DFT results

Ti4Ag3Au5 [I4mm, tetragonal], I4mm chemical order, 60% hetero-pairs by GGA-PBEsol -> volume 17 Å3/atom
YPo [Fm-3m, cubic] by LDA -> volume 30 Å3/atom [expt.: volume = 30.53 Å³/atom (diffraction)]
Tl2GeClBr3 [Immm, orthorhombic] by GAM (remark: without LO-TO splitting) -> maximum zone-center phonon frequency (no LO-TO splitting) 107 1/cm
C8H6N2O2S4 [P-1, triclinic], at 1 gigapascals by r²SCAN-L -> conduction-band effective mass 0.99 mₑ
NaMnPO5 [P-1, triclinic], shear strain of +4.5% between the [001] and [010] directions by GGA-PBEsol (remark: doubtful) -> hole eff. mass (directional harmonic avg.) 1.323 mₑ
Y2OsPt3Si4 [P-4m2], +2.4% biaxial strain in the (001) plane, other dimensions held by vdW-DF -> density of electronic states g(E) within roughly 0.2 eV on either side of the Fermi level 0.319 states/eV per atom
CoAg2Al2 [R3m, rhombohedral], (0001)-layered antiferromagnetic order by r²SCAN -> density of electronic states g(E) within roughly 0.4 eV on either side of the Fermi level 0.364 states/eV per atom, highest spin moment of any atom 1.618 μB
InAl3PAs3 [Pmm2, orthorhombic], -2.4% strain applied along the [001] axis by HSE06 -> longest In–neighbour distance in the first coordination sphere 2.593 Å, average lateral strain 0.815 %
2H-GaS, +1.5% [11-20] uniaxial strain, lateral dimensions fixed by HSE06+D3 -> theoretical bandgap 2.4 eV [expt.: unstrained GaS (beta polytype, hexagonal, P63/mmc): band gap = 2.59 eV (77 K)]
V2Re2Se5Te3 [P3m1, trigonal] by r²SCAN+D3(BJ) (remark: doubtful) -> net spin moment 0.3 μ_B/atom
Cd3Be3S2Se4 [P3m1] by GGA-PBEsol -> theoretical bandgap 1.0 eV
YAsO4 [P2_1/c, monoclinic] by GGA-PBEsol -> hole eff. mass (directional harmonic avg.) 1.317 mₑ, shear modulus (VRH average) 95.36 GPa, Hill Young's modulus EH 241.4 GPa, Poisson's ratio (Voigt–Reuss–Hill average) 0.266, polycrystalline longitudinal sound velocity 7.220 km s⁻¹
Y2SeO6 [I-42m, tetragonal] by HSE06 -> density 4.847 g/cm^3, mean nearest-neighbour distance 1.911 Å, a-axis length 4.029 Å, lattice constant c 14.89 Å, ⟨dNN⟩ (Se site, 4-fold coordination) 1.630 Å
BaMgSeSO8 [R3, rhombohedral], at 10 gigapascals by DD-RSH-CAM -> theoretical Eg (direct) 9.445 eV
C10H6Se2 [P-1, triclinic], at 1 gigapascals by HSE06+D3 -> longest Se–neighbour distance in the first coordination sphere 1.877 Å, volume strain εV -7.745 %
Ca4ZnO5 [I4, tetragonal] by GGA-PBEsol -> ΔEf -2.7 eV atom⁻¹
LiZrPdIn [P4/nmm, tetragonal], fixed LiZrNiIn cell by HSE06 -> theoretical bandgap 0.0 eV
cubic PbVO3 by LDA -> density of electronic states g(E) within roughly 0.2 eV on either side of the Fermi level 0.361 states/eV per atom, degree of spin polarisation around EF 11.95 %
KAu2P [I-42d], +1.5% biaxial strain in the (001) plane by MACE-MPA-0 (machine-learned potential) (remark: doubtful) -> strain energy 0.564 meV/atom, mean biaxial stress (tension positive) 0.186 GPa
triclinic CuWO4, +3% strain applied along the [001] axis by rSCAN -> density of electronic states g(E) within roughly 0.4 eV on either side of the Fermi level 0.333 states/eV per atom
Ru2NiAl4 [R-3m, rhombohedral] by optB86b-vdW -> volume 14 Å3/atom
Cs5LiSbAs [R3m, rhombohedral] by HSE06 -> theoretical bandgap 1.2 eV
RhLi7 [Fm-3m, cubic] by HSE06 -> ΔEf 0.0 eV atom⁻¹
Cr2GeN [P6_3/mmc, hexagonal] by r²SCAN -> density 6.681 g/cm^3, mean nearest-neighbour distance 2.191 Å, a-axis length 2.968 Å, lattice constant c 12.42 Å, ⟨dNN⟩ (Cr site, 3-fold coordination) 2.047 Å